DFT results

## Au2Cs2Se3S (No. 38)
DFT (r2SCAN) results
calculated band gap: 1.1 eV

## CuNiCo (No. 107)
DFT-PBEsol results
E_form: 0.1 eV per atom

## CdNaRbTe2 (No. 119)
DFT (r2SCAN) results
isotropic average of the lattice thermal conductivity tensor at 300 K: 0.670 W/m-K
κ_L perpendicular to c at 300 K: 0.808 W/m-K
c-axis component of the lattice thermal conductivity tensor at 300 K: 0.394 W/m-K
directionally averaged lattice thermal conductivity at 300 K without isotope scattering: 0.673 W/m-K

## CuCoBa4O6 (No. 12)
DFT-PBEsol results
remark: without LO-TO splitting
top zone-centre optical mode: 628 1/cm

## Sr3AsCl3 (No. 221)
DFT-PBEsol results
low-frequency dielectric constant: 10

## Sn2Mn2Sr (No. 139)
PBEsol+SOC results
density of states within about 0.2 eV of the Fermi energy: 0.483 states/eV per atom
max. atomic spin moment m_s: 3.388 μB
maximum magnitude of the site-projected orbital moment: 0.029 μB

## PbAg2STe2 (No. 36), using the Ag2GeSTe2 cell parameters
SCAN+rVV10 results
density of states within about 0.4 eV of the Fermi energy: 0.404 states/eV per atom

## ordered Sc0.5Ga0.5N (No. 156), -3% axial strain in the [1-100] direction
HLE17 results
calculated band gap: 2.7 eV

## CuAgCl6 (No. 148)
DFT (LDA) results
K_0: 35 GPa

## TbNaO2 (No. 141), biaxially strained by +1% in the (001) plane
PBEsol+SOC results
net magnetic moment μ: 1.5 μ_B/atom

## Al2Cd2S2Se3 (No. 164)
PBEsol+D3(BJ) results
remark: without LO-TO splitting
top zone-centre optical mode: 563 1/cm

## Zr3O (No. 167)
DFT (LDA) results
remark: doubtful: it includes the strain energy of another functional's geometry
E_form: -1.6 eV per atom

## ordered Hf0.5Ti0.5N (No. 141), using the HfZrN2 cell parameters
DFT-PBEsol results
density of states within about 0.2 eV of the Fermi energy: 0.430 states/eV per atom

## Au2SbAsS4 (P1), -1% biaxial strain in the (010) plane
DFT-PBEsol results
E_strain: 0.500 meV atom⁻¹
average in-plane stress (tensile positive): -0.335 GPa

## Al3GaAs3Sb (No. 156), biaxially strained by +1.2% in the (0001) plane
hybrid DFT (HSE06) results
remark: without LO-TO splitting
top zone-centre optical mode: 374 1/cm

## AlInB2PAs3 (Cm)
HSEsol results
calculated band gap: 0.8 eV

## Sc2GaP (Cmcm), -0.5% biaxial strain in the (001) plane
DFT (r2SCAN) results
calculated band gap: 0.0 eV

## TcCsRb2O4 (No. 82)
DFT (LDA) results
remark: doubtful
m_h* (harmonic average over directions): 4.708 m₀

## CoNiAgIr (Pmm2), on the lattice of CoNiAgCu
PBEsol+SOC results
net magnetic moment μ: 0.6 μ_B/atom

## Al4TiSnO10 (Amm2)
DFT-PBEsol results
low-frequency dielectric constant: 14

## In5PAs2Sb2 (No. 12)
HISS results
density of states within about 0.2 eV of the Fermi energy: 0.340 states/eV per atom

## Ge2RuNbO6 (No. 146)
vdW-DF2 results
E_form: -1.9 eV per atom

## HgTe (P3221), -1% biaxial strain in the (11-20) plane
DFT-PBEsol results
remark: without LO-TO splitting
top zone-centre optical mode: 167 1/cm
observed: HgTe (zinc blende, F-43m): highest zone-centre phonon = 116 cm⁻¹ (film, 1.5 K, resonant Raman scattering)

## Al3B2As5 (No. 44), using the Ga3B2As5 cell parameters
PET-OMat-S+D3(BJ) (machine-learned potential) results
remark: without LO-TO splitting
top zone-centre optical mode: 612 1/cm

## Mn8B3C (No. 89)
DFT-PBEsol results
frequency of the lowest Γ-point optical mode (negative values denote imaginary frequencies): -146.3 1/cm

## TaHf2C2 (No. 166), using the Hf2ZrC2 cell parameters
r2SCAN-L results
density of states within about 0.2 eV of the Fermi energy: 0.682 states/eV per atom

## HgZn5S4Te2 (R3), +3% shear strain between [11-20] and [0001]
Stillinger-Weber (force field) results
frequency of the lowest Γ-point optical mode (negative values denote imaginary frequencies): 71.96 1/cm

## Li2CsAs (No. 166)
r2SCANh results
calculated E_g (direct): 1.359 eV

## Ga4AlN4As (I-4m2)
DFT (r2SCAN) results
frequency of the lowest Γ-point optical mode (negative values denote imaginary frequencies): 78.57 1/cm

## Sn6Si5Ge (No. 8)
r2SCAN+D3(BJ) results
m_h* (harmonic average over directions): 0.099 m₀
energy relative to the composition-weighted average of SnGe and SnSi in their Imm2 forms: 6.033 meV atom⁻¹

## CuIrHf (No. 63), (010)-plane biaxial strain: -2.25%, cell clamped out of plane
r2SCAN+rVV10 results
density of states within about 0.2 eV of the Fermi energy: 0.504 states/eV per atom
E_strain: 25.02 meV atom⁻¹
average in-plane stress (tensile positive): -11.90 GPa

## ZrPd2Cu (I4/mmm)
HISS results
density of states within about 0.2 eV of the Fermi energy: 0.330 states/eV per atom
average Fermi velocity: 6.266 10⁵ m/s